r²SCAN+D3(BJ) gives Au5HCl4 [#139] a volume of 23.6 Å³/atom.

DFT (PBEsol) predicts that AuLiSb [#93] has a volume of 22.0 Å³/atom.

GFN1-xTB (tight binding) gives VSi5C6 [#115] (at 7.5 GPa) a volume of 10.7 Å³/atom.

DFT (PBEsol) predicts that TiSnPb2O6 [#38] (+1% biaxial strain parallel to (001)) has a volume of 13.2 Å³/atom.

r2SCAN meta-GGA predicts that NbTiO4 [#65] has a volume of 11.1 Å³/atom.

GFN1-xTB (tight binding) gives Sn2GeSi [#156] (+1.5% biaxial strain parallel to (0001)) a volume of 28.4 Å³/atom.

In experiments on unstrained Fe (Im-3m), the volume is 11.64 Å³/atom (10 K, diffraction). SevenNet-0 (machine-learned potential) gives hcp elemental iron (+0.75% biaxial strain parallel to (10-10)) a volume of 10.3 Å³/atom.

MACE-MPA-0 (machine-learned potential) gives Al3In3P5As [#25] a volume of 23.9 Å³/atom.

PET-OMat-S (machine-learned potential) gives VTaO4 [Cmmm] a volume of 11.5 Å³/atom.

DFT (PBE) gives Al2BiScO6 [#146] (-0.8% [1-100] uniaxial strain) a volume of 10.7 Å³/atom.

optB88-vdW gives Ga4NPAs2 [#111] (at 2 GPa) a volume of 19.5 Å³/atom.

DFT-LDA predicts that AlInPt [#216] has a volume of 19.1 Å³/atom.

MACE-MPA-0 (machine-learned potential) predicts that Al4ZnCdO8 [#216] (+4.5% [110] uniaxial strain) has a volume of 10.4 Å³/atom.

In the lab, Tl3AsSe3 (R3m) shows a volume of 28.50 Å³/atom (diffraction). PET-MAD-S 1.6 (machine-learned potential) predicts that thallium arsenic selenide (Tl3AsSe3) [#160] has a volume of 30.5 Å³/atom.

In the lab, Cu (Fm-3m) shows a volume of 11.58 Å³/atom (diffraction). DFT (PBE) predicts that copper (Cu) has a volume of 12.0 Å³/atom.

SevenNet-l3i5 (machine-learned potential) predicts that Al2RuBiO6 [#146] has a volume of 10.7 Å³/atom.

PET-OMat-S (machine-learned potential) predicts that NiRu [#166] (-1.6% biaxial strain parallel to (0001)) has a volume of 12.2 Å³/atom.

DFT (PBEsol) gives GeSiO4 [P63] a volume of 16.6 Å³/atom.

PET-OMAD-S (machine-learned potential) gives SnAlZn6 [#166] a volume of 16.9 Å³/atom.

PET-MAD-S 1.6 (machine-learned potential) predicts that Ti2ZrBa3O9 [#123] (-0.5% biaxial strain parallel to (001)) has a volume of 13.4 Å³/atom.

PBE+U predicts that Mn3Nb2O8 [C2/c] has a volume of 13.6 Å³/atom.

In experiments on PtGe (Pnma), the volume is 16.08 Å³/atom (diffraction). MACE-MPA-0 (machine-learned potential) gives orthorhombic platinum monogermanide a volume of 16.8 Å³/atom.

PBEsol+D3(BJ) gives CdHgZn2S4 [P3m1] (+2% biaxial strain in the (0001) plane) a volume of 22.4 Å³/atom.

In the lab, CuAu (P4/mmm) shows a volume of 14.39 Å³/atom (diffraction). DFT (PBE) gives CuAu [#38] a volume of 15.9 Å³/atom.